- TaHfTe4 [P2/m]: optB88-vdW (remark: doubtful: it includes the strain energy of another functional's geometry) enthalpy of formation -0.52 eV per atom
- Mg2Ir5NiB2 [P4/mbm]: PBE (remark: doubtful: it includes the strain energy of another functional's geometry) enthalpy of formation -0.31 eV per atom
- alpha-quartz GeO2 [P3221]: PBEsol (remark: doubtful: it includes the strain energy of another functional's geometry) enthalpy of formation -1.63 eV per atom [experiment: formation enthalpy -558.35 kJ/mol (hexagonal, 298 K)]
- Pb3SnCs4I12 [I4/m]: PET-MAD-S 1.6 (machine-learned potential) enthalpy of formation -1.31 eV per atom
- ordered GaP0.4As0.4Sb0.2 [R3m]: PET-MAD-S 1.6+D3(BJ) (machine-learned potential) enthalpy of formation -0.38 eV per atom
- SnCdCu2Te2S2 [Fmm2]: PBEsol+D3(BJ) (remark: doubtful: it includes the strain energy of another functional's geometry) enthalpy of formation -0.24 eV per atom
- LuLa2Cs3S6 [C2/m]: AM05 (remark: doubtful: it includes the strain energy of another functional's geometry) enthalpy of formation -1.79 eV per atom
- PtTaSe4 [C2/c]: optB88-vdW (remark: doubtful: it includes the strain energy of another functional's geometry) enthalpy of formation -0.51 eV per atom
- Ni2CuI6 [C2/m], 2D form, layer count 1: WC (remark: not the ground state; doubtful: it includes the strain energy of another functional's geometry) enthalpy of formation -0.29 eV per atom
- copper tantalum selenide [P-43m]: PBEsol enthalpy of formation -0.48 eV per atom
- TiVP4O14 [P1]: WC (remark: doubtful: it includes the strain energy of another functional's geometry) enthalpy of formation -2.30 eV per atom
- ordered Ge0.5Sn0.5Si2N4 [Pm]: PBEsol enthalpy of formation -0.73 eV per atom
- Y4HfTi2SnO14 [C2/m]: MACE-MPA-0 (machine-learned potential) enthalpy of formation -3.35 eV per atom
- lutetium nickel borocarbide [I4/mmm]: PBE enthalpy of formation -0.52 eV per atom
- Ga2ScYN4 [P2/m]: LDA enthalpy of formation -1.19 eV per atom
- ordered ZnS0.75Se0.25 [Cm]: PBE enthalpy of formation -0.79 eV per atom
- PdAu [R-3m]: revPBE (remark: doubtful: it includes the strain energy of another functional's geometry) enthalpy of formation 0.00 eV per atom
- ordered Sn0.25Si0.25Ge0.5 [C2/m]: LDA (remark: doubtful: it includes the strain energy of another functional's geometry) enthalpy of formation 0.07 eV per atom
- Hf2Mn [Fd-3m]: SevenNet-l3i5 (machine-learned potential) enthalpy of formation -0.14 eV per atom
- ordered Hf0.5Ti0.5O2 [P2_1/m]: PBE (remark: doubtful: it includes the strain energy of another functional's geometry) enthalpy of formation -3.16 eV per atom [experiment: HfTiO4 (orthorhombic alpha-PbO2 type, disordered, Pbcn): formation enthalpy -2034 kJ/mol, or -3.513 eV/atom (powder, 298 K, oxide-melt solution calorimetry with tabulated oxide enthalpies)]
- Pd6BiSb3Se4 [Cm]: PET-OMAD-S (machine-learned potential) enthalpy of formation -0.38 eV per atom
- AlGaNP [P3m1]: MS2 (remark: doubtful: it includes the strain energy of another functional's geometry) enthalpy of formation -0.56 eV per atom
- ordered Hf0.5Zr0.5 [P-6m2]: PET-MAD-S 1.6 (machine-learned potential) enthalpy of formation 0.00 eV per atom
- Zr3C2 [R-3c]: vdW-DF-C09 (remark: doubtful: it includes the strain energy of another functional's geometry) enthalpy of formation -0.75 eV per atom